Simulation summary

crystal, space group, case, functional, volume [Å³ per atom], measured
ordered Sn0.25Si0.75C, P3m1, -, optB88-vdW, 12, -
Ga3PAs2, I-4m2, -, PBE, 23, -
TiMoSi4, Amm2, -1.6% uniaxial strain along [100], PET-OMAD-S (machine-learned potential), 14, -
half-Heusler TiPtGe, F-43m, -, PBE, 18, -
Zr2FeSe2S2, Cm, -0.5% biaxial strain in the (001) plane, PBE, 21, -
Ni4FeRu3, R-3m, at 2.5 gigapascals, CHGNet 0.3.0 (machine-learned potential), 12, -
W6Mo, Fmmm, [010] axis strained uniaxially by +1.5%, EAM (force field), 16, -
ordered Ge0.5Si2.5N4, Pm, "(100) biaxial strain, ε = -2.4%", PET-MAD-S 1.6 (machine-learned potential), 10, -
SiC, P6_3/mmc, -, non-SCC DFTB (tight binding), 12, "SiC (24-layer polytype, R3m): volume 10.37 Å³/atom (diffraction)"
Fe2Co2PdNi3, Pmm2, -, PBEsol, 11, -
Si3Ge3N8, Pm, +0.5% biaxial strain in the (001) plane, CHGNet 0.3.0 (machine-learned potential), 12, -
B2 RuTi, -, -, PBE, 15, volume 14.47 Å³/atom (diffraction)
ordered In0.5Ga0.5N, Cm, -, GFN1-xTB (tight binding), 15, -
Ta2VC3, I4/mmm, "(001) biaxial strain, ε = +0.75%", LDA, 10, -
Sr2HfTiO6, P4/mmm, at 6 gigapascals, PBE, 13, -
monoclinic ZrO2, -, "(001) biaxial strain, ε = +2.25%", rigid-ion Morse (force field), 12, unstrained ZrO2 (P21/c): volume 11.70 Å³/atom (diffraction)
SrCoNO2, P4/mmm, [110] axis strained uniaxially by +1.6%, PBEsol, 11, -
Pb3STe2, I4/mmm, [001] axis strained uniaxially by +1.2%, PET-MAD-S 1.6 (machine-learned potential), 33, -
VFe5Co4, P4/mmm, -, PET-OMat-S (machine-learned potential), 12, -
Si4CSn3, Pm, -, r2SCAN, 22, -
RuRhAl2, Fm-3m, -, PBEsol, 13, -
WMo2S6, P3m1, [11-20] axis strained uniaxially by +1%, PBE+D3(BJ), 17, -
MgGeN2, R3m, "(0001) biaxial strain, ε = +1%", LAK, 12, -
ordered Ga0.2In0.8P, Imm2, at 0.5 gigapascals, PBE, 25, -
RuCoNiSi6, P3m1, "(10-10) biaxial strain, ε = +1%", PBEsol, 13, -
TiWCo6, P4/mmm, "(001) biaxial strain, ε = +0.75%", PBE, 12, -
Zr7C3N4, C2/m, "(001) biaxial strain, ε = -0.8%", PBE, 12, -
Au4Ag, C2/m, [010] axis strained uniaxially by +0.5%, EAM (force field), 17, -
Ge4SSe3, Pm, -2.4% biaxial strain in the (001) plane, rev-vdW-DF2, 22, -
SnNiPF, P4/mmm, at 12 gigapascals, PBE, 15, -
Ta2NbN3, P-62m, at 2 gigapascals, PET-MAD-S 1.6 (machine-learned potential), 11, -
InB5N4P2, Cm, -, PBE+D3(BJ), 12, -